formula & space group & system & theory & remark & average volume per atom [Å^3/atom] & measured \\
\hline
cesium lead copper bromide Cs$_{2}$PbCuBr$_{6}$ & Fm$\bar{3}$m & - & PET-OMat-S (machine-learned potential) & - & 34.7 & - \\
cubic elpasolite K$_{2}$NaCrF$_{6}$ & - & - & BLYP & - & 15.0 & volume = 14.17 Å³/atom (293 K, diffraction) \\
ZrSi$_{2}$O$_{6}$ & C222 & - & PBEsol+U & - & 17.1 & - \\
Ga3AlN3Sb & P3m1 & - & DFT (LDA) & - & 14.5 & - \\
wurtzite beryllium telluride & - & - & DFT-PBE & doubtful: the cell isn't fully relaxed & 22.5 & - \\
scandium aluminum nitride ScAlN$_{2}$ & C2/m & - & DFT (LDA) & - & 9.6 & - \\
indium gallium nitride InGaN$_{2}$ & P3m1 & - & PBE+D3 & - & 13.9 & - \\
sodium magnesium arsenide NaMgAs & P4/nmm & -1.5% uniaxial strain along [001] & PET-MAD-S 1.6 (machine-learned potential) & - & 22.5 & unstrained NaMgAs (P4/nmm): volume = 23.26 Å³/atom (diffraction) \\
zirconium titanium hydride ZrTiH$_{2}$ & Pmmm & +1% uniaxial strain along [010] & SevenNet-0 (machine-learned potential) & - & 11.5 & - \\
barium strontium tin oxide Ba$_{3}$SrSn$_{2}$O$_{8}$ & Amm2 & - & DFT-r2SCAN & - & 16.1 & - \\
h-boron nitride & P6$_{3}$/mmc & +1% biaxial strain in the (0001) plane & rVV10 & - & 9.4 & unstrained BN (P63/mmc): volume = 9.04 Å³/atom (diffraction) \\
barium magnesium bismuth chloride BaMgBiCl & P4/nmm & - & MACE-MPA-0 (machine-learned potential) & - & 37.1 & - \\
copper indium oxide & Pna2$_{1}$ & - & DFT-PBE & - & 17.8 & CuInO2 (R-3m): volume = 13.60 Å³/atom (diffraction) \\
cuprous oxide & Pn$\bar{3}$m & +2.4% biaxial strain in the (110) plane & DFT (LDA) & - & 12.2 & unstrained Cu2O (Pn-3m): volume = 12.97 Å³/atom (diffraction) \\
rocksalt tantalum carbide & Fm$\bar{3}$m & +0.75% uniaxial strain along [111] & DFT-PBE & - & 11.1 & unstrained TaC (Fm-3m): volume = 11.04 Å³/atom (diffraction) \\
ZnTiO3 & Pna21 & - & DFT-r2SCAN & - & 10.0 & - \\